Q: What does HSE give for Be₂B₂O₅ (space group Ima2)?
A: The computed smallest direct band-gap energy Eg,dir is 7.14 eV.

Task: estimate the GGA-PBE result for M-TaYO₄.
Answer: computed smallest direct band-gap energy Eg,dir 4.29 eV
Measurements on it find a band gap of 5.0 eV (transmittance).

Q: What does HSE give for HgLu₂F₈ (space group Cmcm)?
A: The computed smallest direct band-gap energy Eg,dir is 5.99 eV, the computed band gap including spin-orbit coupling is 5.23 eV, the ρ is 6.35 g/cm^3 and the energy relative to competing phases is 37 meV per atom.

Task: estimate the HSE result for Ni₃Rb₂S₄ (space group Fmmm).
Answer: computed smallest direct band-gap energy Eg,dir 2.61 eV

Task: estimate the HSEsol result for anticotunnite Na₂S.
Answer: computed smallest direct band-gap energy Eg,dir 3.21 eV, ρ 2.08 g/cm^3 and energy relative to competing phases 34 meV per atom
In the lab, Na2S (cubic, Fm-3m) shows a density of 1.856 g/cm³ (287 K).

Q: What does HSE give for TaLiS₂ (space group R3m)?
A: The computed smallest direct band-gap energy Eg,dir is 2.20 eV.

Q: What does r²SCAN+U give for CoSr₂O₄ (space group C2/m)?
A: The computed smallest direct band-gap energy Eg,dir is 1.86 eV.

Task: estimate the HSE result for Cs2TlBi (space group Fm-3m).
Answer: computed smallest direct band-gap energy Eg,dir 0.92 eV

Q: What does HSE give for CsCdI3 (space group Cmmm)?
A: The computed smallest direct band-gap energy Eg,dir is 3.97 eV, the ρ is 3.90 g/cm^3 and the energy relative to competing phases is 39 meV per atom.

Q: What does r²SCAN+U give for MnNa₂F₄ (space group Pbam)?
A: The computed smallest direct band-gap energy Eg,dir is 3.86 eV.

Q: What does r²SCANh give for YAgS2 (space group I41md)?
A: The computed smallest direct band-gap energy Eg,dir is 3.20 eV, the ρ is 4.92 g/cm^3 and the energy relative to competing phases is 19 meV per atom.

Q: What does GGA-PBE give for HfRu₂Si (space group Fm3̄m)?
A: The computed smallest direct band-gap energy Eg,dir is 0.24 eV.

Task: estimate the GGA-PBE result for Bi₂BaF₈ (space group P1).
Answer: computed smallest direct band-gap energy Eg,dir 4.78 eV

Task: estimate the HSE result for Lu₃O₄I (space group P4/mmm).
Answer: computed smallest direct band-gap energy Eg,dir 2.58 eV

Q: What does r²SCAN give for SrAgTeF (space group P4/nmm)?
A: The computed smallest direct band-gap energy Eg,dir is 1.86 eV.

Task: estimate the PBE0 result for SbCN3 (space group R-3c).
Answer: computed smallest direct band-gap energy Eg,dir 3.28 eV, ρ 6.14 g/cm^3 and energy relative to competing phases 418 meV per atom